Simulation summary

Crystal	Symmetry	Case	Method	Result	expt.
O6Sc2TiV	R3	-	r2SCAN+U	vibrational free energy (50 K) 69 meV/atom; vibrational free energy (100 K) 68 meV/atom; vibrational free energy (200 K) 62 meV/atom; vibrational free energy (298 K) 49 meV/atom; vibrational free energy (600 K) -27 meV/atom; vibrational free energy (1000 K) -184 meV/atom	-
Ag2BaS2	P-3m1	-	r²SCAN	percent change of axes for 1 percent of volume (a) 0.35; percent change of axes for 1 percent of volume (c) 0.30	-
CaSeF6	R-3	holes	HSE06 + spin-orbit coupling	Seebeck coefficient at 600 K (doping 1e+18 per cm³) 796 μV/K; Seebeck coefficient at 600 K (doping 1e+19 per cm³) 598 μV/K; Seebeck coefficient at 600 K (doping 1e+20 per cm³) 400 μV/K; Seebeck coefficient at 600 K (doping 1e+21 per cm³) 205 μV/K	-
F6FeSn	P-1	T/K = 300	r2SCAN+U	lattice thermal conductivity 4.0 W/(m K); isotopically pure lattice thermal conductivity 4.0 W/(m K); lattice thermal conductivity in 100 nm grains 3.4 W/(m K); lattice thermal diffusivity 1.6 mm²/s; isochoric heat capacity 2.54 MJ/(m³ K); heat capacity weighted anharmonic linewidth percent of frequency 3.9	-
Cl17PW6	C2	T/K = 300	r2SCAN+U+rVV10	median free path (heat carriers) 28 nm; median speed (heat carriers) 1.3 km/s; median lifetime (heat carriers) 19 ps	-
Ga2MgN4Sn	I-42m	-	r²SCAN	largest longitudinal e 0.58 C/m²; largest longitudinal d 2.3 pC/N; largest shear d 4.4 pC/N; size of hydrostatic d 0.0 pC/N; largest longitudinal g 25.5 mV m/N; largest thickness coupling k2 1.1 %	-
NiO4Pt	Cmmm	-	r2SCAN+U	mean on site force constant (Ni) 255 N/m; mean on site force constant (Pt) 740 N/m; mean on site force constant (O) 253 N/m	-
2H-TaSe2	P63/mmc	-	r2SCAN+rVV10	mean phonon frequency 163 cm-1; Debye temperature of the mean phonon frequency 312 K; widest phonon gap 12 cm-1; zero point energy 30.2 meV/atom; isochoric specific heat at 298 K 0.208 J/(g K)	Debye temperature = 202 K (2H, calorimetric, specific heat)